Calculated properties

formula  space group  system  method  remark  result  measured
trigonal Se  P3_121  +1.5% equibiaxial strain in (0001)  DFT (LDA)  doubtful: it relaxed to a cell whose proportions differ from the given one's by over 8%  cell volume per atom 23.3 Å³ per atom  unstrained Se (P3221): volume 27.10 Å³/atom (diffraction)
Sr2TlTaO6  C2/m  -  DFT-PBEsol  -  bulk modulus B 141 GPa  -
NaGaAs  C2/m  at 6 GPa  DFT (r2SCAN)  -  cell volume per atom 20.4 Å³ per atom  -
chalcopyrite CuGaTe2  -  +3% strain applied along the [100] axis  PET-OMat-S (machine-learned potential)  -  lowest optical-branch frequency at the BZ center (negative for an imaginary mode) 52.34 cm-1  -
Zr4RuPd  P4/mmm  -  DFT (r2SCAN)  -  density of states within about 0.2 eV of the Fermi energy 0.768 states/eV per atom  -
Y2BiO2  I4/mmm  +1.5% uniaxial strain along [100]  DFT-PBEsol  -  lowest optical-branch frequency at the BZ center (negative for an imaginary mode) 60.63 cm-1  -
SnPbAuI7  P1  -  DFT (r2SCAN)  -  cell volume per atom 40.8 Å³ per atom  -
CsKPdH2  R3m  -  N12  -  formation enthalpy -0.10 eV per atom  -
La5Ag  P4/mmm  +3% biaxial strain in the (110) plane  HSE12s  -  lowest optical-branch frequency at the BZ center (negative for an imaginary mode) 38.14 cm-1  -
Ca3AsBrCl2  P4/mmm  using the Ca3SbBrCl2 cell parameters  hybrid DFT (HSE06)  -  computed band-gap energy 2.82 eV  -
KNaCu2TeSe  C2/m  -  DFT-PBEsol  -  computed band-gap energy 0.29 eV  -
MgHgSe2  I-42d  +2% uniaxial strain along [001]  DFT (r2SCAN)  -  computed minimum direct band gap 1.205 eV  -
hexagonal Y2O2S  -  -  DFT (r2SCAN)  -  formation enthalpy -3.57 eV per atom  -
Cr3Si  Pm-3n  -1.2% equibiaxial strain in (110)  PET-OMat-S (machine-learned potential)  -  cell volume per atom 11.3 Å³ per atom  unstrained Cr3Si (Pm-3n): volume 11.81 Å³/atom (diffraction)
Cs2Mg2Si2O7  P-31m  -  TM  -  computed minimum direct band gap 4.512 eV  -
Cu2TiBr6  R-3  -  rVV10  doubtful  hole conductivity effective mass (directional harmonic mean) 0.886 mₑ  -
Na2SiS3  Cmc2_1  -  DFT (r2SCAN)  -  cell volume per atom 23.9 Å³ per atom  -
TaNbGaB  Cm  -  DFT-PBEsol  -  bulk modulus B 176 GPa  -
LiFeCl4  I-4  -  hybrid DFT (HSE06)  doubtful: it relaxed to a cell whose proportions differ from the given one's by over 8%  cell volume per atom 30.6 Å³ per atom  -
AuZnIn2  P6_3/mmc  -  r2SCAN+SOC  -  cell volume per atom 22.2 Å³ per atom  -
MgSiO3  Pm-3m  -  hybrid DFT (HSE06)  -  cell volume per atom 8.5 Å³ per atom  MgSiO3 (Pbca): volume 10.39 Å³/atom (diffraction)
Ti4ZnInO2  P-6m2  -  hybrid DFT (HSE06)  -  cell volume per atom 13.5 Å³ per atom  -
SrLaAu2P2  P-3m1  -3.6% uniaxial strain along [11-20], other dimensions held  PET-OMAD-S (machine-learned potential)  -  E_strained − E_unstrained 15.55 meV per atom; uniaxial stress σ (positive in tension) -6.530 GPa  -
wurtzite BP  P6_3mc  +3% axial strain along [11-20] at fixed cross-section  DFT (r2SCAN)  -  E_strained − E_unstrained 13.03 meV per atom; uniaxial stress σ (positive in tension) 11.80 GPa  -